formula & symmetry & system & experiment & functional & remark & result \\
\hline
chalcopyrite LiGaTe2 & I-42d & - & band gap = 2.41 eV & an optimally tuned hybrid with spin-orbit coupling & - & calculated E$_{gap}$ 2.68 eV \\
B$_3$Hf$_2$Sb & P-3m1 & - & - & r2SCAN+rVV10 & - & enthalpy of formation -0.87 eV atom⁻¹ \\
MoO$_7$Si$_2$ & Cccm & - & - & r2SCAN+U & - & theoretical density 2.72 g cm⁻³; signed distance to the hull of all other phases (positive above) 45 meV/atom \\
inverse spinel CuFe$_2$O$_4$ & Imma & - & - & HSE06 & - & calculated minimum direct band gap 2.63 eV \\
Ag$_5$Cd$_4$CuIn$_{10}$Li$_4$S$_{24}$ & P-4 & neutral missing copper atom, Cu-rich & - & r2SCAN+rVV10 & - & E$_f$ -0.01 eV \\
perovskite CaO$_3$Sn & - & - & optical gap = 4.44 eV (at an unstated temperature) & HSE06 & - & calculated E$_{gap}$ 4.23 eV \\
Na2O2 & P-62m & - & density = 2.6 g/cm³ (hexagonal) & r2SCAN+rVV10 & - & theoretical density 2.71 g cm⁻³; signed distance to the hull of all other phases (positive above) -77 meV/atom; atomization energy per atom 3.23 eV atom⁻¹ \\
O$_6$W$_2$Zr & P2$_1$/c & (100) surface & - & r²SCAN & - & γ$_{surf}$ 1.55 J/m² \\
BeTe$_4$Zn$_3$ & P-43m & - & - & r2SCAN+rVV10 & - & shear modulus of elasticity 28 GPa; Young's modulus 72 GPa \\
SrSc2S4 & Pnma & - & - & HSE06 & - & calculated E$_{gap}$ 2.29 eV \\
Pd2RhSbTe2 & Pnma & (001) surface & - & PBEsol & - & γ$_{surf}$ 0.57 J/m² \\
Li3SbTe3 & Pna21 & - & - & r²SCAN & - & shear modulus of elasticity 8 GPa; Young's modulus 20 GPa \\
O$_3$ScTi & Pnma & (111) surface & - & r²SCAN & may be polar & γ$_{surf}$ 1.53 J/m² \\
LiP$_3$ & Cmcm & - & - & r2SCAN+rVV10 & - & atomic volume 19.3 Å^3/atom \\
LaNaO$_4$ & I4$_1$/amd & - & - & G0W0 with spin-orbit coupling & - & calculated E$_{gap}$ 5.99 eV \\
YMg23 & P-62m & - & - & a learned potential, on a structure that the potential relaxed and DFT didn't & - & MLIP-relaxed volume (no DFT relaxation) 23.20 Å^3/atom; formation energy from a machine-learning potential on its own relaxed structure without DFT relaxation 0.000 eV atom⁻¹; machine-learned force field energy above the hull of competing phases (MLFF-optimised geometry, not optimised by DFT) 15 meV/atom \\